1. BeZnS₂ (P-4m2): DD-r2SCANH calculated minimum vertical band gap 4.724 eV
2. Pb₄MgS₄Se (R-3m): PBE0 calculated minimum vertical band gap 1.599 eV
3. Al₂InGaAsSb₃ (Amm2): PBEsol Debye characteristic temperature from elastic data 253.4 K
4. ZrSnS2Te2 (P3m1), -1.5% uniaxial strain along [11-20]: rVV10 frequency of the lowest Γ-point optical mode (negative values denote imaginary frequencies) 19.81 cm⁻¹
5. ScYN2 (Cmmm): PBEsol (remark: doubtful) frequency of the lowest Γ-point optical mode (negative values denote imaginary frequencies) -61.22 cm⁻¹
6. SnWMoS₆ (Cm), uniaxial ε_[010] = +2%, ε⊥ = 0: MACE-MPA-0+D3(BJ) (machine-learned potential) strain-induced change in total energy 4.882 meV per atom, uniaxial stress (tension positive) 3.911 GPa
7. NbRhPtAg (I-4m2): r2SCAN ρ 13.26 g/cm³, average nearest-neighbor distance 2.779 Å, a-axis lattice constant 4.051 Å, cell length c 7.613 Å, ⟨dNN⟩ (Ag site, 12-fold coordination) 2.808 Å
8. HfSn₃S₈ (R-3m), in the TiSn₃S₈ lattice: HSE06 calculated minimum vertical band gap 1.606 eV
9. SnSiGe₂ (R3m), at 0.5 GPa: PBEsol electronic density of states near the Fermi level (within about 0.2 eV) 0.057 states/eV per atom
10. W2Nb5 (R-3m): r2SCAN ρ 11.45 g/cm³, average nearest-neighbor distance 2.783 Å, a-axis lattice constant 4.586 Å, cell length c 19.89 Å, ⟨dNN⟩ (W site, 8-fold coordination) 2.807 Å
11. Na₂YSbTe₄ (P2/m): r2SCAN+D3(BJ)-ATM (remark: doubtful) electron effective mass 0.21 m_e
12. LaAu₂Zn₂ (I4/mmm), +1% strain applied along the [001] axis: HISS+SOC calculated E_gap 0.0 eV
13. Ag₃As₁₁ (Cm), biaxially strained by +1% in the (001) plane: PBEsol (remark: doubtful: a label or description may not fit the structure that was computed) mean in-plane normal stress in the tension-positive convention 0.718 GPa
14. PbSiS2Se2 (C2): PBEsol mean atomic volume 27 Å³ per atom
15. MgO2 (Pa-3): AM05 calculated minimum vertical band gap 4.062 eV [measured: MgO2 (Pa-3): optical gap 4.41 eV (nanostructure, UV-Vis absorption)]
16. CdIn₂SnAs₄ (I-42m): HSE06 calculated E_gap 0.3 eV
17. CsSrF₃ (R-3c): r2SCAN+SOC E_f -3.7 eV per atom
18. TiO3 (R-3m): PBEsol magnetic moment 0.5 μ_B/atom
19. Zr₂Pt₂GaSb (I-42d), at 1 GPa: PBEsol (remark: without LO-TO splitting) highest-frequency Γ mode without LO–TO splitting 238 cm⁻¹
20. ZrPtRuZn (F-43m): HSE06 (remark: without LO-TO splitting) highest-frequency Γ mode without LO–TO splitting 215 cm⁻¹
21. In₂BiSbS₆ (Pmn2₁), biaxially strained by -0.75% in the (100) plane: HSE06 mean atomic volume 25 Å³ per atom
22. Hf₂TaNbGe₂ (Immm), [001]–[010] shear strain: +1.5%: PBEsol (remark: without LO-TO splitting) highest-frequency Γ mode without LO–TO splitting 281 cm⁻¹
23. MgAg2SiSe4 (I-42m), +3% uniaxial strain along [001]: TM mean atomic volume 25 Å³ per atom
24. CaAsPN4 (Cc): SCAN calculated minimum vertical band gap 3.723 eV